crystal, space group, system, theory, remark, result, experiment
VHf2IrO8, "Imm2, #44", at 10 GPa, DFT (PBE), -, D(E) averaged from about 0.4 eV below to about 0.4 eV above EF 0.201 states/eV per atom, -
Hf6GaPb, "Pm-3, #200", -, revPBE, -, D(E) averaged from about 0.2 eV below to about 0.2 eV above EF 1.039 states/eV per atom, -
HfTa2NbC4, "I4/mmm, #139", -, DFT (PBE), doubtful: it includes the strain energy of another functional's geometry, formation energy per atom -0.7 eV per atom, -
MnCoB2, P21/m, -, DFT (PBEsol), not the ground state, theoretical band-gap energy 0.0 eV, -
ordered InSb0.5As0.5, "P-4m2, #115", -, r²SCAN0, "doubtful: the run may have ended in a false, metastable or unconverged electronic or spin state", theoretical band-gap energy 0.4 eV, "InSb0.5As0.5 (alloy, zinc blende, F-43m): band gap 0.11 eV (film, 5 K, magneto-infrared transmission)"
HfAg3, "Pm-3m, #221", -, WC, -, D(E) averaged from about 0.2 eV below to about 0.2 eV above EF 1.163 states/eV per atom; average Fermi velocity 3.391 10⁵ m/s, -
ordered AlSe0.25S0.75, "P-6m2, #187", -, PBE+D3(BJ), -, total energy with respect to the P3m1-ordered phase -0.005 meV atom⁻¹; direction-averaged hole mass mh (harmonic mean) 0.572 m_0, -
Fe2Co4InGe, "R-3m, #166", -, DFT (PBE), doubtful, D(E) averaged from about 0.2 eV below to about 0.2 eV above EF 0.366 states/eV per atom; spin polarization near EF 2.98 %, -